DFT results

According to r2SCAN+U, Mo2O3 (R-3c) has a bulk modulus of 196 GPa. At the r2SCAN+rVV10 level, BaCsF<sub>3</sub> (No. 161) shows a bulk modulus of 31 GPa. According to r2SCAN+rVV10, Au<sub>3</sub>K<sub>2</sub>RbSb<sub>2</sub> (No. 166) has a bulk modulus of 25 GPa. At the DFT-r2SCAN level, CaNaBN<sub>2</sub> (No. 119) shows a bulk modulus of 59 GPa. At the r2SCAN+rVV10 level, stibnite-type BiSbSe<sub>3</sub> shows a bulk modulus of 30 GPa. At the DFT-r2SCAN level, Al<sub>2</sub>V<sub>5</sub>C<sub>3</sub> (No. 166) shows a bulk modulus of 200 GPa. At the DFT-r2SCAN level, SnGe2O6 (C2/c) shows a bulk modulus of 78 GPa. According to r2SCAN+rVV10, La3PN5 (P3m1) has a bulk modulus of 115 GPa. According to DFT-r2SCAN, 211 MAX phase AlNb<sub>2</sub>C has a bulk modulus of 186 GPa. In experiments on it, the bulk modulus is 208 GPa (powder, synchrotron X-ray diffraction in diamond-anvil cell). According to DFT-r2SCAN, NiCa<sub>2</sub>C<sub>2</sub> (No. 15) has a bulk modulus of 65 GPa. At the r2SCAN+U+rVV10 level, Rb<sub>6</sub>Na<sub>2</sub>MnW<sub>6</sub>O<sub>24</sub>·12H<sub>2</sub>O (No. 166) shows a bulk modulus of 40 GPa. According to DFT-r2SCAN, In<sub>4</sub>Sc<sub>2</sub>O<sub>9</sub> (No. 165) has a bulk modulus of 181 GPa. At the r2SCAN+rVV10 level, C<sub>6</sub>O<sub>2</sub>F<sub>4</sub> (No. 14) shows a bulk modulus of 15 GPa. According to DFT-r2SCAN, Zr<sub>3</sub>HfC<sub>2</sub> (No. 166) has a bulk modulus of 130 GPa. According to DFT-r2SCAN, Hf7ZrO16 (P-1) has a bulk modulus of 204 GPa. According to DFT-r2SCAN, Rb3Ir2H9 (P63/mmc) has a bulk modulus of 19 GPa.